DFT results

Task: estimate the DFT (LDA) result for B2 MgAg.
Answer: density of states within about 0.2 eV of the Fermi level 0.268 states/eV per atom and mean Fermi velocity 12.82 10⁵ m/s

Q: What does DFT-PBEsol give for A15 trivanadium silicide (remark: doubtful)?
A: The Young's modulus (Hill average) is 116.0 GPa, the elastic constant C11 is 250.5 GPa, the transverse speed of sound in a polycrystal is 2.627 km/s and the elastic Debye temperature is 381.1 K.
As measured, it has a Young's modulus of 213 GPa (ultrasonic), a C11 of 287.3 GPa (A15, single crystal, 298 K), a transverse speed of sound of 3.819 km/s (ultrasonic) and a Debye temperature of 300 K (A15, from elastic constants, low temperature).

Task: estimate the DFT (LDA) result for rock-salt magnesium selenide (space group Fm-3m) (+3.6% shear strain between [110] and [001]).
Answer: energy relative to the unstrained cell 3.629 meV/atom and shear stress 1.647 GPa

Q: What does DFT-r2SCAN give for IrCu intermetallic (space group P-6m2)?
A: The volume is 13.2 Å³/atom.

Q: What does DFT-PBEsol give for SnCu2Sb (tin copper antimonide) (space group P-6m2)?
A: The density is 8.199 g/cm³, the mean distance to the nearest neighbour is 2.597 Å, the lattice constant a is 4.145 Å, the lattice constant c is 5.004 Å and the mean distance from the Sn site to its 6 nearest neighbours is 2.702 Å.

Q: What does DFT-r2SCAN give for Ta3Ru2Ga intermetallic (space group P4/mmm)?
A: The formation energy is -0.27 eV/atom.

Task: estimate the DFT-PBEsol result for KCuO2 (space group C2/m).
Answer: volume 14.6 Å³/atom
In experiments on KCuO2 (Cmcm), the volume is 17.33 Å³/atom (diffraction).

Task: estimate the DFT-PBEsol result for aluminium (Al) (space group Fm-3m) (+1.5% biaxial strain in the (001) plane, other dimensions held).
Answer: resistivity times mean free path, ρλ (in the basal plane) 4.897 10⁻¹⁶ Ω m² and resistivity times mean free path, ρλ (along c) 5.041 10⁻¹⁶ Ω m²